Calculated properties

According to PBEsol, Ag2 Ba1 Ge1 S1 Se3 (Cm) (uniaxial strain ∥ [100]: -2.25%, transverse dimensions constant) has a density of states within about 0.2 eV of the Fermi level of 0.012 states/eV per atom, an energy relative to the unstrained cell of 1.905 meV/atom and a uniaxial stress, positive in tension of -1.022 GPa.
According to PBEsol, Fe1 Mn1 Ni6 (P4/mmm) ([110], [001] shear strain component = +2.4%) has a theoretical band gap of 0.00 eV.
According to PBEsol, C3S (Ca3SiO5) (I4/mcm) has a theoretical smallest direct gap of 4.068 eV.
According to PBEsol, wurtzite mercury(II) telluride has a volume of 34.8 Å³/atom. As measured, HgTe (F-43m) has a volume of 33.70 Å³/atom (diffraction).
According to PBEsol, Ca3 Mg4 Sr1 (P4/mmm) has a lowest optical phonon at the zone centre (negative if imaginary) of 51.01 cm⁻¹.
According to TM, Au2 Mg3 Zn1 (Cmmm) (uniaxial strain ∥ [010]: -3%, transverse dimensions constant) (remark: doubtful: the k-mesh, or the interpolation on it, may be too coarse) has a density of states within about 0.2 eV of the Fermi level of 0.258 states/eV per atom.
According to r²SCAN, InBiS2 (R-3m) has a volume of 25.8 Å³/atom.
According to HSE06, Be2 S1 Se1 (I-42d) ((100)-plane biaxial strain: -2%) has a theoretical smallest direct gap of 3.476 eV, a hole mass (harmonic mean over directions) of 0.454 m_e, an energy relative to the unstrained cell of 6.875 meV/atom and a mean in-plane stress, positive in tension of -3.559 GPa.